DFT results

We ran r²SCAN on W2Re2CN in P-6m2 and found that its volume is 11.8 Å³ per atom. We ran r²SCAN on LiAg2AuSi2P4 in C2 and found that its volume is 18.2 Å³ per atom. We ran HSE on Suzuki-type Li6MgCl8 in Fm-3m and found that its volume is 18.1 Å³ per atom. We ran r2SCAN+rVV10 on TeSe in P1 and found that its volume is 30.2 Å³ per atom. When Heusler ScPd2Sn is calculated with r2SCAN+rVV10, the volume is 17.3 Å³ per atom. Measurements on it find a volume of 17.19 Å³/atom (diffraction). When tin(IV) selenide in R-3m is calculated with r2SCAN+rVV10, the volume is 26.5 Å³ per atom. In the lab, SnSe2 (P-3m1) shows a volume of 25.74 Å³/atom (diffraction). We ran r²SCAN on Mg10N in P-3m1 and found that its volume is 20.6 Å³ per atom. When RbKAs in R-3m is calculated with r²SCAN, the volume is 35.8 Å³ per atom. We ran revTPSS on Fe3Cu in Fm-3m and found that its volume is 11.3 Å³ per atom. We ran r²SCAN on YSbO4 in C2/c and found that its volume is 12.4 Å³ per atom. We ran r²SCAN on cesium hydrosulfide in I4/m and found that its volume is 26.3 Å³ per atom. When TaW in Imma is calculated with r²SCAN, the volume is 16.8 Å³ per atom. When Mn2Al3 in I4/mmm is calculated with r²SCAN, the volume is 14.2 Å³ per atom. We ran HSE06+D3 on Li2Mg4Si2Te in P-3m1 and found that its volume is 20.4 Å³ per atom. We ran GGA-PBEsol on Sc2Cu3Al5 in Cmc21 and found that its volume is 15.6 Å³ per atom. When Ca3GeTe4 in R-3m is calculated with r²SCAN, the volume is 31.2 Å³ per atom. When ReN3 in Pmmn is calculated with r²SCAN, the volume is 10.7 Å³ per atom. When ScAl2 in P6_3/mmc is calculated with r²SCAN, the volume is 17.9 Å³ per atom. When YScFe4 in F-43m is calculated with r²SCAN, the volume is 15.6 Å³ per atom. We ran r²SCAN on NiVOSeBr in Pmmn and found that its volume is 19.0 Å³ per atom. When Ac2Ti2O7 in Imma is calculated with r²SCAN, the volume is 13.5 Å³ per atom. When LaThSbSiO4 in Pbcm is calculated with r²SCAN, the volume is 16.6 Å³ per atom. We ran r²SCAN on BiBO in P2_1 and found that its volume is 8.9 Å³ per atom. Experimentally, BiB3O6 (C2) has a volume of 11.13 Å³/atom (diffraction). We ran r2SCAN+U on Ca3Cu5O8 in P4/mmm and found that its volume is 11.8 Å³ per atom. We ran r²SCAN on Ca6MgPd2 in Immm and found that its volume is 30.6 Å³ per atom. When Fe8Co3Au in P4/mmm is calculated with r²SCAN, the volume is 12.1 Å³ per atom. When Ta4Ir4Sn3Sb in P-43m is calculated with r²SCAN, the volume is 19.8 Å³ per atom. We ran r²SCAN on Cd2PI in Pna2_1 and found that its volume is 32.3 Å³ per atom. When Cd2OSe in I-42d is calculated with r²SCAN, the volume is 21.6 Å³ per atom. When GaGeSe in P-3m1 is calculated with r2SCAN+D4, the volume is 24.1 Å³ per atom. We ran r²SCAN on Li5RhN4 in P4/m and found that its volume is 8.3 Å³ per atom. We ran r²SCAN on Ac3Os in Fddd and found that its volume is 41.9 Å³ per atom.